Computed values

Calculations on mullite-type Mn2BiO5 with BEEF-vdW yield a volume of 12 Å^3/atom. As measured, Mn2BiO5 (Pbam) has a volume of 11.59 Å³/atom (diffraction). With r2SCANh, we obtain for spherocobaltite (cobaltous carbonate) an effective isotropic shear modulus μ of 63.1 GPa, an E_iso of 164 GPa, a Poisson coefficient ν in the isotropic approximation of 0.302, an elastic modulus C11 of 274 GPa, an elastic modulus C12 of 118 GPa and an elastic modulus C13 of 86.2 GPa. With DFT-HSE06, we obtain for rock-salt burnt lime (r2SCAN-optimized structure) a calculated direct band gap of 5.73 eV. In the lab, it shows a smallest direct gap of 6.88 eV (NaCl type, single crystal, 2 K, direct gap at X point). Calculations on the cesium cadmium gold sulfide CsCdAuS2 (space group Cmme) with DFT-HSE06 yield a heat of formation of -0.8 eV/atom. Calculations on α-aluminum(III) oxide with PBE+D3 (remark: of the electrons alone, at long wavelengths) yield an optical index n of 1.80 and a birefringence of 0.00965. Measurements on it find a refractive index of 1.77 (sapphire, visible) and a size of the birefringence of 0.008 (corundum, single crystal, visible). Calculations on wurtzite indium mononitride (space group P63mc) with r2SCAN+D3 yield an elastic modulus C33 of 230 GPa, an elastic modulus C44 of 50.5 GPa and an elastic modulus C66 of 56.3 GPa. As measured, InN (P63mc) has a C33 of 265 GPa (film, grazing-incidence inelastic x-ray scattering), a C44 of 55 GPa (film, grazing-incidence inelastic x-ray scattering) and a C66 of 58 GPa (film, grazing-incidence inelastic x-ray scattering). Calculations on the silver molybdenum oxide Ag6Mo10O33 (space group P-1) with DFT-r2SCAN yield a heat of formation of -1.7 eV/atom. Calculations on monazite-type samarium(III) phosphate with DFT-r2SCAN (remark: of the electrons alone, at long wavelengths) yield a birefringence of 0.0667. With vdW-DF-cx, we obtain for zinc-blende copper monobromide a bulk elastic modulus of 51 GPa. When CuBr (F-43m) is measured, the bulk modulus is 38.7 GPa. With r2SCAN0, we obtain for CoP2 (cobalt diphosphide) (space group P21/c) a volume of 13 Å^3/atom. Calculations on the cerium nickel carbide CeNiC2 (space group Amm2) with RPBE yield an elastic modulus C33 of 215 GPa, an elastic modulus C44 of 100 GPa and an elastic modulus C66 of 61.7 GPa. Calculations on aragonite CaCO3 (space group Pnma) with revPBE yield a calculated VBM–CBM gap of 4.3 eV. With revPBE+D3, we obtain for rhombohedral samarium metal (remark: 4f moments left out) a local spin moment on Sm of 0.00 μB. Experiment gives Sm (R-3m) an ordered moment of 0.1 μB (rhombohedral, for Sm). Calculations on KYbSiS4 (space group P21) with r2SCAN+D3 yield a lattice constant a of 6.347 Å, a b lattice parameter of 6.558 Å, a lattice parameter c of 8.418 Å and an interaxial angle β of 107.77 degrees. Measurements on it find a = 6.316, b = 6.557, c = 8.571 Å (single crystal, 298 K, single-crystal X-ray diffraction, on the paper's own axes). With PBE0, we obtain for green phase Gd-211 (remark: in its own antiferromagnetic order) a magnetization M of 0.0 μ_B/atom. With DFT-PBEsol, we obtain for Cd4P2I3 (space group Pbca) a lattice constant a of 12.485 Å, a b lattice parameter of 12.946 Å and a lattice parameter c of 12.599 Å. Experiment gives it a = 12.654, b = 12.89, c = 12.725 Å (diffraction, on the paper's own axes). Calculations on Ca4GdO(BO3)3 (calcium gadolinium oxoborate) (space group Cm) with rev-vdW-DF2 yield a heat of formation of -3.2 eV/atom. Calculations on D022 tantalum trialuminide (space group I4/mmm) with PBE+D3 yield a volume of 15 Å^3/atom. When it is measured, the volume is 15.75 Å³/atom (293 K, diffraction). With r2SCAN0, we obtain for H-form phosphoric anhydride a heat of formation of -2.1 eV/atom. As measured, it has a formation enthalpy of -2984 kJ/mol (hexagonal, single crystal, 298.15 K, relative to white phosphorus). Calculations on In4Ba5Te4S7 (space group Imm2) with optB88-vdW yield a calculated VBM–CBM gap of 1.1 eV. In experiments on In4Ba5Te4S7 (Imm2), the band gap is 2.13 eV (optical absorption edge). With HSE06+D3, we obtain for LiZnN (space group F-43m) a volume of 9 Å^3/atom. As measured, LiZnN (F-43m) has a volume of 9.67 Å³/atom (diffraction). Calculations on Cd4As2I3 (space group Pa-3) (based on the r²SCAN-rVV10 crystal structure) with G0W0 from HSE06 yield a calculated direct band gap of 2.52 eV. Calculations on C15 Ir2Y (space group Fd-3m) with revPBE+D3 yield a heat of formation of -0.8 eV/atom. As measured, it has a formation enthalpy of -178.2 kJ/mol (powder, direct synthesis calorimetry at 1473 K). With RPBE, we obtain for hexagonal lithium iodate (remark: of the electrons alone, at long wavelengths) an optical index n of 1.75 and a birefringence of 0.150. In experiments on LiIO3 (P63), the refractive index is 1.86 (single crystal) and the size of the birefringence is 0.1406 (α, single crystal, at 1060 nm). With r2SCANh, we obtain for NbRh3 (space group Pm-3m) an elastic modulus C33 of 457 GPa, an elastic modulus C44 of 202 GPa and an elastic modulus C66 of 202 GPa. Calculations on rhombohedral arsenic with r2SCAN+D3 yield an elastic modulus C33 of 28.9 GPa, an elastic modulus C44 of 41.1 GPa and an elastic modulus C66 of 46.8 GPa. Experimentally, it has a C33 of 59.1 GPa (α-As), a C44 of 22.5 GPa (trigonal, single crystal, 298 K) and a C66 of 50 GPa (single crystal, ultrasonic pulse echo). With BEEF-vdW, we obtain for SrB4O7 (strontium tetraborate) (space group Pmn21) a lattice constant a of 10.831 Å, a b lattice parameter of 4.476 Å and a lattice parameter c of 4.287 Å. When SrB4O7 (Pmn21) is measured, a = 10.711, b = 4.427, c = 4.235 Å (diffraction, on the paper's own axes). With HSEsol, we obtain for TlHgCl3 (space group Pnma) a heat of formation of -0.9 eV/atom. With r2SCAN+D3, we obtain for FeSi-type rhenium monosilicide a volume of 13 Å^3/atom. Experimentally, it has a volume of 13.61 Å³/atom (diffraction). With r2SCAN, corrected for spin-orbit coupling, we obtain for the lithium barium tantalum oxide LiBa4Ta3O12 (space group P63mc) a heat of formation of -3.2 eV/atom. Calculations on ScAu2 (space group I4/mmm) with DFT-PBEsol yield a heat of formation of -0.9 eV/atom. When it is measured, the formation enthalpy is -250.2 kJ/mol (high-temperature direct synthesis calorimetry). With revPBE+D3, we obtain for L12 Pt3Lu a volume of 16 Å^3/atom. In experiments on Pt3Lu (Pm-3m), the volume is 16.33 Å³/atom (diffraction).